Calculated properties

r2SCAN run on MnFe2GaN4 in I-4 finished: highest magnetic moment on any atom = 3.23 Bohr magnetons, μ0M = 0.52 T, abs(P(EF)) = 100 %, energy of the lowest non-ferromagnetic order relative to the ferromagnetic state = -415.9 meV per magnetic atom
r2SCAN run on VFeSi in Pnma finished: ρ = 6.03 g cm⁻³, decomposition energy ΔEd (compound minus competing phases) = 18 meV atom⁻¹, E_coh per atom = 5.09 eV atom⁻¹, total DOS at the Fermi energy = 0.52 per eV per atom
r2SCAN run on CaAu in Cmcm finished: filled d-band upper edge position = -3.92 eV
r2SCAN run on CaMnTiN3 in Cmcm finished: ρ = 4.12 g cm⁻³, decomposition energy ΔEd (compound minus competing phases) = 38 meV atom⁻¹, E_coh per atom = 5.31 eV atom⁻¹
PBEsol+DMFT at 600 K run on Cu8O11 in Fdd2, double counting: following, bands: pbesol, kelvin: 600 finished: proportion of states on the magnetic ions at the poorer edge of the DMFT band gap, defined as 0 if the gap is absent or set by a broad band = 0.00 %
r2SCAN run on In8C in Pma2 finished: ρ = 6.96 g cm⁻³, E_coh per atom = 2.96 eV atom⁻¹, total DOS at the Fermi energy = 0.39 per eV per atom
r2SCAN run on Fe3Bi in P63/mmc finished: ρ = 9.83 g cm⁻³, decomposition energy ΔEd (compound minus competing phases) = 267 meV atom⁻¹, E_coh per atom = 3.80 eV atom⁻¹, total DOS at the Fermi energy = 0.38 per eV per atom
r²SCAN+U run on Fe17Ti6O32 in P1 finished: elastic shear modulus = 54 GPa, E = 146 GPa
r2SCAN run on Sr3ScInSb4 in P-4m2 finished: average volume per atom = 32 Å³ per atom
r2SCAN run on MgIn2Sn2Sb2 in R-3m finished: calculated energy band gap = 0.0 eV
r2SCAN run on VCo2Pt in I-4m2 finished: highest magnetic moment on any atom = 1.79 Bohr magnetons, μ0M = 0.50 T, abs(P(EF)) = 28 %
r2SCAN run on MgPt7 in Fm-3m finished: formation energy per atom = -0.3 eV atom⁻¹; vs observed: formation enthalpy -211.2 kJ/mol (powder, 298 K, solution calorimetry in liquid tin)
r²SCAN+rVV10 run on Mg3VN2Se2 in P21/c finished: average volume per atom = 16 Å³ per atom
r²SCAN+U+rVV10 run on molybdenum tetrafluoride in I4/mmm finished: calculated energy band gap = 1.9 eV
r2SCAN run on SrNbO2 in R-3 finished: ρ = 5.83 g cm⁻³, decomposition energy ΔEd (compound minus competing phases) = 276 meV atom⁻¹, E_coh per atom = 5.89 eV atom⁻¹, total DOS at the Fermi energy = 0.17 per eV per atom
r²SCAN+rVV10 run on La2ZnNiS6 in P21/c finished: ρ = 4.86 g cm⁻³, decomposition energy ΔEd (compound minus competing phases) = 91 meV atom⁻¹, E_coh per atom = 4.87 eV atom⁻¹
r²SCAN+rVV10 run on Cu3SF in P1 finished: average volume per atom = 13 Å³ per atom
r2SCAN run on Hf3PtC2 in P-3m1 finished: calculated energy band gap = 0.0 eV
r²SCAN+rVV10 run on CuAuGeSe3 in Pna21 finished: ρ = 6.96 g cm⁻³, decomposition energy ΔEd (compound minus competing phases) = 93 meV atom⁻¹, E_coh per atom = 3.50 eV atom⁻¹
HSE06+D3 run on CoGa2VTe6 in P-3m1 (remark: the magnetic order is undecided) finished: magnetic moment = 0.3 Bohr magnetons per atom
r2SCAN run on Mn3B in Pnma finished: magnetic moment = 0.0 Bohr magnetons per atom
r2SCAN run on Cu4I3Br in Cm finished: ρ = 4.81 g cm⁻³, decomposition energy ΔEd (compound minus competing phases) = 11 meV atom⁻¹, E_coh per atom = 2.83 eV atom⁻¹
r²SCAN+rVV10 run on Cu3Cd2Zn in R-3m finished: average volume per atom = 14 Å³ per atom
HSE06 fit to orders run on MnFe6In3GaTiO18 in Pnn2, transition: Curie finished: Curie–Weiss temperature ΘCW from a spin-model fit to HSE06 energies of magnetic orders = -1101 K